antimony selenide (Pnma), ultrathin sheet, 2 ML | r2SCAN+D4 | ionization energy 5.12 eV; vs experiment: Sb2Se3 (orthorhombic, Pbnm setting, Pnma): ionisation energy 5.13 eV ((100) face, XPS valence band edge and secondary electron cut-off)
MgZnSi2N4 (P21), C substituting for N (site 4 of 4), 12.5% C | PBE | net spin moment of the cell 1 μB | largest spin moment on one atom 0.322 μB
germanium telluride, (11-20) surface slab, ≈13 Å thick, Ge → Cd substitution at the outermost Ge sites | PBE0@PBE | calculated band gap 1.49 eV
rock-salt zirconium nitride, (001) surface, 18.2 Å thin film | PBEsol | work function 2.33 eV; vs experiment: ZrN (Fm-3m): work function 3.9 eV
TiSSe, P substituting for S in a sheet, 1 in 12 | PBEsol | work function 5.60 eV
C1 Hf2 N3 Ti2 (R-3m), (11-20) surface, 4.7 Å thin film | optB88-vdW (remark: doubtful: it includes the strain energy of another functional's geometry) | surface energy 3.34 J/m²
GeBi2Te4 (R3m), sheet, 1 layer | rVV10 (remark: doubtful) | ionization energy 5.33 eV
rock-salt tin selenide (Fm-3m), (001) surface, 12.0 Å thin film | r2SCAN | calculated smallest direct gap 0.913 eV; vs experiment: bulk SnSe (orthorhombic (GeS-type, Pnma)): smallest direct gap 1.07 eV (single crystal, 20 K, photoreflectance)
Al6 Co5 Ru1 (P4/mmm) | revPBE | density of states within about 0.4 eV of the Fermi level 0.403 states/eV per atom
ordered Sb2S1.5Te1.5, ultrathin sheet | PBEsol | lattice constant a 4.041 Å | lattice constant b 6.976 Å | height between the outermost atoms 7.192 Å
Cu1 Hg1 I4 Li1 (P222) | PBE+D3(BJ) | volume 33.8 Å³ per atom
aluminum chloride (C2/m), ultrathin sheet, thickness 1 layer | rev-vdW-DF2 | ionization energy 8.05 eV
lanthanum copper oxyselenide (P4/nmm), (100) surface, 8.1 Å thin film | HSE06 | calculated smallest direct gap 2.385 eV; vs experiment: bulk LaCuOSe (ZrCuSiAs type, P4/nmm): band gap 2.8 eV
ordered InP0.4As0.6 (R3m), (11-20) surface, 8.6 Å thin film | PET-MAD-S 1.6+D3(BJ) (machine-learned potential) | surface energy 0.74 J/m²
ordered Si0.5Ge0.5 (R-3m), (11-20) surface, H-terminated 7.9 Å slab | LDA | ionization energy 4.71 eV
MgBi (P-6m2), (11-20) surface, 3.6 Å film | PBEsol | mean distance to the nearest neighbour 2.913 Å | distance between the film's outermost nuclei 1.361 Å | shortest distance between two atoms 2.913 Å